DFT results

Compound & Symmetry & Case & Theory & Remark & Result & expt. \\
\hline
M'-type yttrium tantalate & - & Au-on-Ta substitution, site fraction 1/4 & evGW0@r2SCAN & - & calculated maximum bandgap in the neighbourhood of the Fermi energy 4.092 eV; calculated HOMO-LUMO energy gap ΔE$_{HL}$ 4.092 eV & YTaO4 (P2/c): optical gap = 5.1 eV (at an unstated temperature, from absorption and luminescence, on a powder) \\
Ga$_{2}$AlB$_{2}$As$_{5}$ & No. 160 & Cd-on-Ga substitution (site 2 of 2), site fraction 1/6 & HSE06 & - & calculated maximum bandgap in the neighbourhood of the Fermi energy 0.511 eV; calculated HOMO-LUMO energy gap ΔE$_{HL}$ 0.000 eV & - \\
Y$_{2}$ScAlN$_{4}$ & No. 12 & Ti-on-Y substitution, site fraction 1/8 & r2SCAN & - & calculated maximum bandgap in the neighbourhood of the Fermi energy 0.780 eV; calculated HOMO-LUMO energy gap ΔE$_{HL}$ 0.000 eV & - \\
BaSrTe$_{2}$ & No. 160 & neutral Te vacancy (site 2 of 2), 28-atom simulation cell & HSE06 & doubtful: the step to a band edge, which was taken from another method's bands, may not hold here & calculated maximum bandgap in the neighbourhood of the Fermi energy 2.196 eV & - \\